Computed values

crystal; symmetry; system; experimental value; functional; remark; result
ZrGeTe; P4/nmm; (100) surface, 7.7 Å film; bulk ZrGeTe (tetragonal ZrSiS-type (PbFCl-type), P4/nmm): band gap = 0 eV (metallic, no gap); DFT-PBEsol; -; calculated E_gap 0.00 eV
L12 Mg3Sn; -; (1 1 1)-oriented surface, 5.1 Å film; -; revPBE+D3(BJ); doubtful: the k-mesh, or the interpolation on it, may be too coarse; DOS within ~0.2 eV of EF 0.545 states/eV per atom
S2 Sn1 Ta1; P63/mmc; -; -; DFT-PBE; -; DOS within ~0.4 eV of EF 0.307 states/eV per atom
niobium diselenide (NbSe2); -; neutral V_Nb center in a sheet, 36-atom cell, Nb-rich; -; DFT-PBE; doubtful: it includes the strain energy of another functional's geometry; defect formation enthalpy ΔHf 4.69 eV